Calculated properties

Within PBE, Ti(10-10) surface (P6/mmm, no. 191) (slab thickness = 14.5 Å) is found to have an average nearest-neighbor distance of 2.659 Å, an extent of the slab's atomic coordinates along the surface normal of 12.90 Å and a minimum distance between any two atoms of 2.580 Å.

As measured, In2Ge2O7 (C2/m) has a volume of 12.73 Å³/atom (300 K, diffraction). Within PBEsol, monoclinic In2Ge2O7 is found to have a cell volume per atom of 13.0 Å^3/atom.

A nitrogen-on-oxygen substitution (5-fold site) in RbLaTiO4 (I4mm, no. 107) (sublattice concentration 1/20) was studied in PBEsol, where its ΔE_sub equals 5.75 eV.

A neutral Al-on-In antisite (site 2 of 2) in In2GaAlN4 (I-4) (32-atom cell) was studied in PBEsol, where its average nearest-neighbor outward relaxation at the defect site equals -0.196 Å and its max. displacement of host atoms equals 0.198 Å.

Within PBEsol, GeSiCSn (P3m1, no. 156) is found to have a cell volume per atom of 18.4 Å^3/atom.

A (110) surface slab of Cd2As2O7 (with a thickness of about 11 Å) was studied in PBE0@PBE, where its computed lowest direct band-gap energy E_dir equals 4.786 eV.

La4Au2CuAgAl12 (I4mm, no. 107) was studied in PET-OMat-S (machine-learned potential), where its Hill-averaged shear modulus G_H equals 45.95 GPa, its polycrystalline Young's modulus (Hill) equals 115.9 GPa, its ω_max(Γ) of the simulation cell equals 332.7 cm-1 and its alloy formation enthalpy from the P4mm parent compounds La2AuAgAl6 and La2AuCuAl6 equals -0.758 meV/atom.

A 2D slab of delta-GaSe (P63mc, no. 186) (layer count 1) was studied in LDA, where its cleavage energy equals 0.15 J/m².